| crystal | symmetry | case | functional | remark | volume [Å³/atom] | experiment |
|---|---|---|---|---|---|---|
| NbIr3 | Pm-3m | - | PET-OMAD-S (machine-learned potential) | - | 14.6 | volume = 14.72 Å³/atom (diffraction) |
| Sr₃SSe₂ | P-3m1 | - | r2SCAN meta-GGA | - | 29.8 | - |
| LuCuSi | P6₃mc | +3% equibiaxial strain in (0001) | GGA-PBEsol | - | 17.1 | unstrained LuCuSi (P63/mmc): volume = 17.33 Å³/atom (diffraction) |
| YAgSSe | R-3m | - | r²SCAN+SOC | - | 23.3 | - |
| CdZn₂Se₃ | Imm2 | - | vdW-DF-C09 | - | 24.7 | - |
| ordered Sn₀.₅Si₀.₁₂₅Ge₀.₃₇₅ | R3m | - | r2SCAN meta-GGA | - | 28.5 | - |
| Rb₃InH₆ | Fm-3m | - | PET-OMat-S (machine-learned potential) | - | 20.1 | - |
| K₂YO₆Cl | Fm-3m | - | MACE-MPA-0 (machine-learned potential) | - | 13.1 | - |
| MgSc2ZrN4 | I-42m | - | HSE06 hybrid DFT | - | 14.3 | - |
| CuIn | P63/mmc | +1.5% uniaxial strain along [1-100] | HSE06 hybrid DFT | doubtful: the k-mesh, or the interpolation on it, may be too coarse | 19.2 | - |
| ordered Rb₀.₅K₀.₅ZnSb | P-3m1 | - | DFT-LDA | - | 29.3 | - |
| IrSiGe | Pmn21 | - | GGA-PBEsol | - | 16.1 | - |
| Hf₂PtSe₃STe₂ | Cm | +1% equibiaxial strain in (001) | SevenNet-l3i5+D3(BJ) (machine-learned potential) | - | 24.6 | - |
| Ba₃LaO₄ | C2/m | -1.5% equibiaxial strain in (001) | WC | - | 19.1 | - |
| orthorhombic platinum monogermanide | - | +0.75% equibiaxial strain in (100) | vdW-DF2 | - | 19.3 | unstrained PtGe (Pnma): volume = 16.14 Å³/atom (diffraction) |
| CaFeCoP2 | I-4m2 | - | rMS-RPBEl | doubtful: it relaxed to a cell whose proportions differ from the given one's by over 8% | 15.1 | - |
| LuScAl₂O₆ | R3 | - | mBEEF | doubtful: the cell isn't fully relaxed | 10.1 | - |
| HgGa4P4Te | R3m | - | DFT-LDA | - | 22.0 | - |
| Sn₃Se₄Te₂ | P3m1 | pressurized to 1 GPa | DFT-LDA | doubtful: it relaxed to a cell whose proportions differ from the given one's by over 8% | 25.2 | - |
| Hg4Br3Cl3I2 | Fmm2 | - | r²SCAN+D3(BJ) | - | 32.8 | - |
| NH₄I | Imm2 | - | r²SCAN+D3(BJ)-ATM | - | 15.6 | - |
| Mg2S3O | P21 | - | GGA-PBEsol | - | 16.1 | - |
| BN | F-43m | +2% uniaxial strain along [001] | non-SCC DFTB (tight binding) | - | 6.4 | unstrained BN (F-43m): volume = 5.91 Å³/atom (diffraction) |
| Ba₂InPO₆ | Fm-3m | - | DFT-LDA | - | 12.1 | - |
| α-tellurium(IV) oxide | - | - | PET-MAD-S 1.6 (machine-learned potential) | - | 15.0 | volume = 14.70 Å³/atom (diffraction) |
| ordered MgLaAuSi₁.₅Ge₀.₅ | C2 | - | PET-MAD-S 1.6 (machine-learned potential) | - | 20.3 | - |
| C15 TaV2 | Fd-3m | - | r2SCAN meta-GGA | - | 14.9 | volume = 15.29 Å³/atom (diffraction) |
| HgTlAlSeTe₃ | P1 | - | GGA-PBEsol | - | 31.6 | - |
| RaSrSTe | R3m | +3% uniaxial strain along [0001] | MS-B86bl | - | 38.0 | - |
| bismuth orthoarsenate | I4₁/a | - | HSE06 hybrid DFT | - | 12.6 | volume = 12.58 Å³/atom (diffraction) |
| ordered Zr₀.₅Ti₀.₅Te₂ | C2/m | pressurized to 2 GPa | rVV10 | - | 28.2 | - |
| Pd2AgAu | P2/m | - | GGA-PBEsol | - | 15.6 | - |